Calculated properties

Calculations on strontium metavanadate [C2/m, monoclinic] with HSE06 hybrid DFT yield a calculated least direct gap of 4.49 eV.
With HSE06 hybrid DFT, we obtain for CsRb3F4 [Pm-3m] a calculated band gap of 7.19 eV.
With r2SCAN meta-GGA, we obtain for Ti2MnSi2 [P4/mbm] a bulk modulus of 136 GPa, a shear modulus of 100 GPa and a Young's modulus of 241 GPa.
With DFT (PBE), we obtain for Y5Au2Sb [I4/mcm, tetragonal] a net moment of 0.00 μB per atom.
With r2SCAN+D4, we obtain for (C4H8O2)(C2Cl2) [C2/m, monoclinic] an energy of formation of -0.13 eV per atom.
Calculations on KMo3Se3 [P6_3/m, hexagonal] with HSE06 hybrid DFT yield a volume of 23.7 Å³ per atom.
With PBEsol+DMFT at 600 K, paramagnetic, we obtain for NiAlF6 [R-3, rhombohedral] (double counting: following, kelvin: 600) a paramagnet's gap by DMFT of 4.2 eV, a paramagnet's largest lasting local moment along one axis by DMFT of 2.8 μB and a largest instantaneous local moment along one axis by DMFT of 2.86 μB.
Calculations on FeZrF6 [P-1] with r2SCAN+U yield a density of 3.49 g/cm³ and an energy above competing phases of 20 meV/atom.
Calculations on Na3Fe2O4 [C2/c, monoclinic] with r2SCAN meta-GGA yield a volume of 12.6 Å³ per atom.
Calculations on RbNa(BF4)2 [R32, rhombohedral] with HSE06 hybrid DFT yield a volume of 14.9 Å³ per atom.
Experiment gives SnS (Pnma) a volume of 24.19 Å³/atom (diffraction). With rev-vdW-DF2, we obtain for tin monosulfide [P4/nmm, tetragonal] a volume of 25.3 Å³ per atom.
Calculations on Ba2TiO4 [Ama2] with r2SCAN meta-GGA yield a calculated least direct gap of 4.47 eV.